Computed values

compound, space group, system, functional, remark, result, lab value
white tin (tin), -, under 1 GPa, LDA+SOC, -, volume 26.0 Å³/atom, "Sn (I41/amd) at ambient pressure: volume 27.06 Å³/atom (298 K, diffraction)"
delafossite LaCuO2, R-3m, under 8 GPa, PBEsol, -, lowest optical phonon at the zone centre (negative if imaginary) 113.7 cm⁻¹, -
galena (PbS), Fm-3m, -, GW (G0W0@LDA), -, theoretical smallest direct gap 0.619 eV, "smallest direct gap 0.41 eV (rocksalt, 300 K)"
RuIrGeSi, P4mm, -, MACE-MPA-0 (machine-learned potential), -, formation energy -0.32 eV/atom, -
ScInN2, P-4m2, -, r2SCAN, -, hole mass (harmonic mean over directions) 1.094 m_e, -
MoP, P-6m2, at 6 GPa, PBE, -, volume 14.2 Å³/atom, MoP (P-6m2) at ambient pressure: volume 14.35 Å³/atom (diffraction)
Sc2AlN3, I4/mmm, -, PBEsol, -, lowest optical phonon at the zone centre (negative if imaginary) 133.1 cm⁻¹, -
ZnAl2O4 spinel, Fd-3m, +2.4% uniaxial strain along [001], PBEsol+D3, -, volume 9.5 Å³/atom, unstrained ZnAl2O4 (Fd-3m): volume 9.44 Å³/atom (diffraction)
BN, Fmm2, -, vdW-DF-cx, -, volume 8.7 Å³/atom, BN (F-43m): volume 5.91 Å³/atom (diffraction)
Al3N2P, P3m1, -, r2SCAN+D3(BJ), -, "density of states within about 0.2 eV of the Fermi level 0.101 states/eV per atom; Drude plasma energy (mean over directions) 2.286 eV; Drude plasma energy (in the basal plane) 2.459 eV; Drude plasma energy (along c) 1.890 eV; resistivity times mean free path, ρλ (mean over directions) 48.84 10⁻¹⁶ Ω m²; resistivity times mean free path, ρλ (in the basal plane) 41.25 10⁻¹⁶ Ω m²", -
TaWN, P3m1, -, PBEsol, -, "resistivity times mean free path, ρλ (mean over directions) 6.353 10⁻¹⁶ Ω m²; resistivity times mean free path, ρλ (in the basal plane) 6.934 10⁻¹⁶ Ω m²; resistivity times mean free path, ρλ (along c) 5.442 10⁻¹⁶ Ω m²; Poisson's ratio (Hill average) 0.350; longitudinal speed of sound in a polycrystal 5.252 km/s; transverse speed of sound in a polycrystal 2.520 km/s", -
LaScO3 (lanthanum scandate), P-6m2, -, PET-OMat-S (machine-learned potential), -, shear modulus (Hill average) 34.01 GPa; Young's modulus (Hill average) 92.33 GPa; elastic constant C11 150.9 GPa; elastic constant C12 96.53 GPa; elastic constant C13 44.07 GPa; elastic constant C33 317.1 GPa, -
GaBP2, R3m, "(0001) biaxial strain, ε_∥ = +3%, ε_⊥ = 0", PBE0@PBE, -, theoretical smallest direct gap 2.461 eV, -
cubic Laves phase SrPd2, Fd-3m, -, PBE, -, volume 20.7 Å³/atom, volume 19.77 Å³/atom (diffraction)
Zn2SSe, P-4m2, +4.5% biaxial strain in the (001) plane, PBEsol, -, volume 21.3 Å³/atom, -
alpha-germanium telluride, R3m, -, rSCAN, -, theoretical band gap 0.60 eV, "optical gap 0.8 eV (crystalline, approximate absorption edge, probably Burstein-shifted above the true gap)"
In2AlN3, P3m1, -, HSE06+D3(BJ), -, theoretical band gap 1.38 eV, -
zinc-blende ZnS, F-43m, uniaxially strained by -1.5% along [001], TASK, -, mean electron effective mass 0.24 m_e, "unstrained ZnS (cubic, F-43m): electron mass 0.34 m_e"
sphalerite-type cadmium telluride, -, -, HSE06, -, theoretical band gap 1.57 eV, band gap 1.49 eV (300 K)
epsilon-HfH2, I4/mmm, -, PBEsol, -, volume 8.4 Å³/atom, volume 8.77 Å³/atom (diffraction)
TiAgGa2, I-4m2, -, PET-OMat-S (machine-learned potential), -, shear modulus (Hill average) 19.97 GPa; Young's modulus (Hill average) 55.87 GPa; elastic constant C11 109.8 GPa; elastic constant C12 103.8 GPa; elastic constant C13 71.80 GPa; elastic constant C33 117.3 GPa, -
SrRu2P2, I4/mmm, -, LDA, -, formation energy -0.97 eV/atom, -
Ga2AlP3, I-4m2, -, PBEsol, without LO-TO splitting, highest zone-center phonon frequency 445 cm-1, -
Os (osmium), P63/mmc, applied [0001]–[1-100] shear of +0.75%, PBEsol, -, mean distance to the nearest neighbour 2.660 Å; shortest distance from Os to its first shell of neighbours 2.660 Å; longest distance from Os to its first shell of neighbours 2.728 Å, -